Computed values

| crystal | space group | case | method | remark | result | measured |
|---|---|---|---|---|---|---|
| Ti$_5$Cu | Cmmm | - | r²SCAN | - | volume 16.3 Å³ per atom | - |
| Li4LaP2 | R-3m | (10-17) surface | r²SCAN | - | work function 3.20 eV | - |
| FeSi-type RuSi | P213 | - | r2SCAN+rVV10 | - | volume 12.9 Å³ per atom | - |
| Lu2HgO4 | C2/m | - | r²SCAN | - | shear modulus 54 GPa; Young's modulus 143 GPa | - |
| NbGe$_{32}$Si$_{31}$ | P$\bar{4}$3m | - | r²SCAN | - | energy of formation 0.06 eV per atom | - |
| ZnMn$_3$Te$_4$ | P$\bar{4}$3m | (100) surface | r2SCAN+rVV10 | - | surface energy 0.48 J/m² | - |
| Ca$_2$In$_2$S$_5$ | P$\bar{3}$m1 | - | r2SCAN+rVV10 | - | computed band gap 1.11 eV | - |
| Be$_{15}$CdSn$_{16}$P$_{32}$ | P$\bar{4}$ | (101) surface | r²SCAN | - | surface energy 1.00 J/m² | - |
| ScZr$_3$C$_2$ON | Pm | - | r²SCAN | - | shear modulus 156 GPa; Young's modulus 379 GPa | - |
| SrCaLa$_8$Si$_6$O$_{26}$ | P3 | - | r²SCAN | - | bulk modulus 122 GPa | - |
| LaCu4Al2 | I4/mmm | - | r²SCAN | - | net moment 0.00 μB per atom | - |
| PrSn3 | Pm-3m | (111) surface | r2SCAN+rVV10 | - | work function 3.91 eV | - |
| BaNiGe | Pnma | - | LDA | - | bulk modulus 51 GPa | - |
| BaAl$_3$Si | I4mm | - | r²SCAN | - | shear modulus 38 GPa; Young's modulus 95 GPa | - |
| Ti$_4$GaN$_2$ | Cmcm | (130) surface | r²SCAN | - | work function 3.83 eV | - |
| YCu$_4$Al | Cmmm | - | r²SCAN | - | net moment 0.00 μB per atom | - |
| Ca$_2$HfO$_4$ | Pbam | - | r2SCAN+rVV10, at 300 K with vibrations | - | volume at 300 K with vibrations by r2SCAN 13.14 Å³ per atom | - |
| GaSiSe | R$\bar{3}$m | - | HSE06 | - | computed least direct gap 1.56 eV; computed band gap with spin-orbit coupling 1.55 eV | - |
| Mg2ZnSeS2 | Cmc21 | (310) surface | r²SCAN | - | surface energy 0.53 J/m² | - |
| Bi$_2$O$_2$Se | I4/mmm | - | QSGW with the vertex | - | band gap by QSGW with the vertex 1.22 eV; least direct gap by QSGW with the vertex 2.22 eV | - |
| Fe3CuN | Pm-3m | (211) surface | r²SCAN | - | surface energy 1.95 J/m² | - |
| CoO$_2$ | I4/m | - | r²SCAN | - | volume 10.3 Å³ per atom | CoO2 (Cm): volume = 10.12 Å³/atom (diffraction) |
| Pd$_5$AuIn$_3$ | P6$_3$/mcm | - | r²SCAN | - | energy of formation -0.51 eV per atom | - |
| BaCu$_{10}$P$_4$ | C2/m | Zn$_\text{i}$ | r²SCAN | with one Cu atom pushed out of its site | voltage for one added Zn atom -0.17 V; volume that one added Zn atom takes up 24.6 Å³ | - |
| Zr$_2$Al | I4/mcm | (101) surface, slab: large | r²SCAN | - | adsorption energy of O by r2SCAN -3.54 eV | - |
| ScInS3 | Cmc21 | - | HSE06 | - | computed least direct gap 2.78 eV; computed band gap with spin-orbit coupling 2.67 eV | - |
| MgSi(BO$_3$)$_2$ | R$\bar{3}$ | - | r²SCAN | - | energy of formation -2.78 eV per atom | - |
| MnNi7 | Fm-3m | - | PBEsol | - | bulk modulus 219 GPa | - |
| LiBiBr$_4$ | C2/m | - | G₀W₀@r2SCAN (with r2SCAN's spin-orbit coupling added) | - | computed least direct gap by G0W0 with spin-orbit coupling 3.47 eV; computed excess of the least direct gap over the band gap by G0W0 with spin-orbit coupling 0.14 eV | - |
| MgScGaO$_4$ | R3m | - | r²SCAN | - | net moment 0.00 μB per atom | - |
| SrCd$_4$Sn$_2$ | P4$_2$/mnm | - | r²SCAN | - | energy of formation -0.23 eV per atom | - |
| Ti$_7$Sn$_3$O$_{20}$ | Cmmm | - | r²SCAN | - | elongation of the equilibrium shape 1.78; flatness of the equilibrium shape 1; share of the equilibrium shape on its main form of face 35 %; mean surface energy of the equilibrium shape 0.92 J/m²; formation energy of a 5 nm particle -2.762 eV per atom; sphericity of the equilibrium shape 0.838 | - |